DFT-r2SCAN gives gadolinium monosilicide (Pnma, no. 62) (remark: the magnetic order is undecided) a largest atom-resolved magnetic moment of 7.20 μB, a volume magnetization μ0M of 0.00 T, a magnitude of the spin polarization at the Fermi level of 0.0 % and an energetic preference for ferromagnetism over the lowest-lying alternative ordering of -2 meV per magnetic atom. Experiment gives GdSi (Pnma) a saturation moment per atom of 3.65 μB (single crystal, in a saturating field, 4.2 K, pulsed-field magnetization up to 40 T).
DFT-r2SCAN gives CsMn₂As₂ (I4/mmm, no. 139) a largest atom-resolved magnetic moment of 3.79 μB, a volume magnetization μ0M of 0.00 T, a magnitude of the spin polarization at the Fermi level of 0.0 % and an energetic preference for ferromagnetism over the lowest-lying alternative ordering of -178.3 meV per magnetic atom.
r2SCAN+rVV10 gives Cs₂CrAs₂ (Amm2, no. 38) a largest atom-resolved magnetic moment of 3.35 μB, a volume magnetization μ0M of 0.00 T and an energetic preference for ferromagnetism over the lowest-lying alternative ordering of -97.1 meV per magnetic atom.
r2SCAN+rVV10 predicts that Th₃U₂Pd₂Pt₁₃ (C2/m, no. 12) (remark: the magnetic order is undecided) has a largest atom-resolved magnetic moment of 2.10 μB, a volume magnetization μ0M of 0.16 T, a magnitude of the spin polarization at the Fermi level of 76 % and an energetic preference for ferromagnetism over the lowest-lying alternative ordering of 1 meV per magnetic atom.
DFT-r2SCAN gives MnFeCo2 (P4/mmm) a largest atom-resolved magnetic moment of 3.12 μB, a volume magnetization μ0M of 2.30 T, a magnitude of the spin polarization at the Fermi level of 46 % and an energetic preference for ferromagnetism over the lowest-lying alternative ordering of 191 meV per magnetic atom.
DFT-r2SCAN predicts that Hf3Ti2Rh3 (P63/mcm) (remark: the magnetic order is undecided) has a largest atom-resolved magnetic moment of 0.40 μB, a volume magnetization μ0M of 0.10 T, a magnitude of the spin polarization at the Fermi level of 2 % and an energetic preference for ferromagnetism over the lowest-lying alternative ordering of 1 meV per magnetic atom.
r2SCAN+U gives LiCrCl2F2 (P-421m) a largest atom-resolved magnetic moment of 2.44 μB, a volume magnetization μ0M of 0.00 T and an energetic preference for ferromagnetism over the lowest-lying alternative ordering of -24 meV per magnetic atom.
r2SCAN+U gives Na₂Ca₃V₂F₁₂ (Cm, no. 8) a largest atom-resolved magnetic moment of 2.21 μB, a volume magnetization μ0M of 0.00 T and an energetic preference for ferromagnetism over the lowest-lying alternative ordering of -70.6 meV per magnetic atom.
r2SCAN+rVV10 predicts that Cu(NO3)2 (Cmce) has a largest atom-resolved magnetic moment of 0.64 μB, a volume magnetization μ0M of 0.00 T and an energetic preference for ferromagnetism over the lowest-lying alternative ordering of -38 meV per magnetic atom.
r2SCAN+rVV10 gives UO₂F (P2₁/m, no. 11) a largest atom-resolved magnetic moment of 0.85 μB and a volume magnetization μ0M of 0.00 T.
DFT-r2SCAN gives Cr₂CoIr₂B₄ (Cmmm, no. 65) a largest atom-resolved magnetic moment of 1.72 μB, a volume magnetization μ0M of 0.00 T, a magnitude of the spin polarization at the Fermi level of 0.0 % and an energetic preference for ferromagnetism over the lowest-lying alternative ordering of -90.3 meV per magnetic atom.
r2SCAN+U predicts that FeVO4·H2O (C2/c) has a largest atom-resolved magnetic moment of 3.93 μB, a volume magnetization μ0M of 0.00 T and an energetic preference for ferromagnetism over the lowest-lying alternative ordering of -21 meV per magnetic atom.